Simulation summary

Compound; Symmetry; Theory; Result; observed
tetragonal GeVO₄; I4₁md; DFT-HSE06; highest V on-site moment magnitude within atom-centered spheres 0.81 μB; -
Na2SrOsO5; Immm; DFT-HSE06; highest Os on-site moment magnitude within atom-centered spheres 0.84 μB; -
triclinic C₂₄H₂₆CuO₄; P1̄; DFT-HSE06; highest Cu on-site moment magnitude within atom-centered spheres 0.72 μB; -
triclinic VMnCa₂O₆; P1̄; DFT-HSE06; highest Mn on-site moment magnitude within atom-centered spheres 3.27 μB; -
rock-salt cerium phosphide; -; DFT-HSE06; highest Ce on-site moment magnitude within atom-centered spheres 0.98 μB; ordered moment 0.81 μB (for Ce)
ZnCo4O8; C2/m; DFT-HSE06; highest Co on-site moment magnitude within atom-centered spheres 1.00 μB; -
trigonal AlNiTlF₆; P312; DFT-HSE06; highest Ni on-site moment magnitude within atom-centered spheres 1.76 μB; -
orthorhombic Am₂FeSbO₇; Imma; DFT-HSE06; "highest Am on-site moment magnitude within atom-centered spheres 5.37 μB; highest Fe on-site moment magnitude within atom-centered spheres 4.08 μB"; -
V2O2IBr; Pmm2; DFT-HSE06; highest V on-site moment magnitude within atom-centered spheres 1.54 μB; -
monoclinic RuNiLaSrO₆; Pc; DFT-HSE06; "highest Ni on-site moment magnitude within atom-centered spheres 1.70 μB; highest Ru on-site moment magnitude within atom-centered spheres 1.64 μB; highest O on-site moment magnitude within atom-centered spheres 0.15 μB"; -
trigonal TcMnBaO₆; P312; DFT-HSE06; "highest Mn on-site moment magnitude within atom-centered spheres 2.63 μB; highest Tc on-site moment magnitude within atom-centered spheres 0.62 μB"; -
rhombohedral PtAgSr₃O₆; R3̄c; DFT-HSE06; "highest Pt on-site moment magnitude within atom-centered spheres 0.20 μB; highest Ag on-site moment magnitude within atom-centered spheres 0.18 μB; highest O on-site moment magnitude within atom-centered spheres 0.11 μB"; -
orthorhombic TiMg₂NaF₈; Cmmm; DFT-HSE06; highest Ti on-site moment magnitude within atom-centered spheres 0.72 μB; -
triclinic Mn₄MgSi₈O₂₂; P1̄; DFT-HSE06; highest Mn on-site moment magnitude within atom-centered spheres 4.01 μB; -
monoclinic copper selenate; P2₁/m; DFT-HSE06; highest Cu on-site moment magnitude within atom-centered spheres 0.79 μB; CuSeO4 (Pnma): ordered moment 0.9 μB (for Cu, 7.2 K)
monoclinic NpMnCl₅; C2/c; DFT-HSE06; "highest Mn on-site moment magnitude within atom-centered spheres 4.36 μB; highest Np on-site moment magnitude within atom-centered spheres 3.68 μB"; -
monoclinic Fe₂OF₃; Cm; DFT-HSE06; "highest Fe on-site moment magnitude within atom-centered spheres 3.92 μB; highest O on-site moment magnitude within atom-centered spheres 0.17 μB"; -
trigonal NpFeI₆; P3̄1m; DFT-HSE06; "highest Fe on-site moment magnitude within atom-centered spheres 3.67 μB; highest Np on-site moment magnitude within atom-centered spheres 3.15 μB"; -
monoclinic La₂Ca₃Sb₃O₁₄; C2/m; DFT-HSE06; highest O on-site moment magnitude within atom-centered spheres 0.30 μB; -
RbBaF6; Pm-3; DFT-HSE06; highest F on-site moment magnitude within atom-centered spheres 0.48 μB; -
tetragonal NpRb₂O₅; P4/mmm; DFT-HSE06; highest O on-site moment magnitude within atom-centered spheres 0.32 μB; -
cubic Mo₄GaTe₈; F4̄3m; DFT-HSE06; highest Mo on-site moment magnitude within atom-centered spheres 0.24 μB; -
triclinic MnTlK₂Br₆; P1̄; DFT-HSE06; highest Mn on-site moment magnitude within atom-centered spheres 4.47 μB; -
monoclinic cobalt(III) phosphate; P2₁/c; DFT-HSE06; "highest Co on-site moment magnitude within atom-centered spheres 2.97 μB; highest O on-site moment magnitude within atom-centered spheres 0.14 μB"; CoPO4 (Pnma): ordered moment 3.1 μB (for Co, neutron powder diffraction)